BaPdPtSb2 [I4/mmm]
functional: DFT-r2SCAN
resistivity at 300 K (a): 29 μΩ cm
resistivity at 300 K (c): 73 μΩ cm

As2Sc3Se [Immm]
functional: DFT-r2SCAN
resistivity at 300 K (a): 17 μΩ cm
resistivity at 300 K (b): 16 μΩ cm
resistivity at 300 K (c): 17 μΩ cm

Ir4Mn [I4/m]
functional: DFT-PBEsol
resistivity at 300 K (a): 20 μΩ cm
resistivity at 300 K (c): 21 μΩ cm

Nb5Si3B [P63/mcm]
functional: DFT-r2SCAN
resistivity at 300 K (a): 42 μΩ cm
resistivity at 300 K (c): 35 μΩ cm

FeMnNi6 [P4/mmm]
functional: DFT-PBEsol
resistivity at 300 K (a): 3.0 μΩ cm
resistivity at 300 K (c): 3.1 μΩ cm

NdCoSi2 [Cmcm]
functional: DFT-r2SCAN
resistivity at 300 K (a): 31 μΩ cm
resistivity at 300 K (b): 100 μΩ cm
resistivity at 300 K (c): 22 μΩ cm

Hf4AlC2S [P-6m2]
functional: PBEsol+SOC
resistivity at 300 K (a): 18 μΩ cm
resistivity at 300 K (c): 35 μΩ cm

C3HfZr2 [P-3m1]
functional: DFT-r2SCAN
resistivity at 300 K (a): 16 μΩ cm
resistivity at 300 K (c): 16 μΩ cm

Co4Fe3 [I4/mmm]
functional: DFT-PBEsol
resistivity at 300 K (a): 2.4 μΩ cm
resistivity at 300 K (c): 2.3 μΩ cm

DyRuAsO [P4/nmm]
functional: DFT-r2SCAN
resistivity at 300 K (a): 19 μΩ cm
resistivity at 300 K (c): 1600 μΩ cm

B4Mn2Mo [Immm]
functional: DFT-PBEsol
resistivity at 300 K (a): 12 μΩ cm
resistivity at 300 K (b): 11 μΩ cm
resistivity at 300 K (c): 18 μΩ cm

BaPd2Si2 [Cmcm]
functional: DFT-r2SCAN
resistivity at 300 K (a): 32 μΩ cm
resistivity at 300 K (b): 28 μΩ cm
resistivity at 300 K (c): 31 μΩ cm

CCdTi2 MAX phase
functional: DFT-r2SCAN
resistivity at 300 K (a): 12 μΩ cm
resistivity at 300 K (c): 64 μΩ cm

MnP-type nickel germanide
functional: DFT-r2SCAN
resistivity at 300 K (a): 11 μΩ cm
resistivity at 300 K (b): 9.8 μΩ cm
resistivity at 300 K (c): 12 μΩ cm
measured: NiGe (Pnma): resistivity = 16 μΩ cm (film, germanide formed on Ge at 300-500 C), resistivity = 22 μΩ cm (film, 295 K)

dihafnium selenide [P63/mmc]
functional: PBEsol+SOC
resistivity at 300 K (a): 43 μΩ cm
resistivity at 300 K (c): 170 μΩ cm

Pd2Si2Zr [I4/mmm]
functional: DFT-r2SCAN
resistivity at 300 K (a): 28 μΩ cm
resistivity at 300 K (c): 14 μΩ cm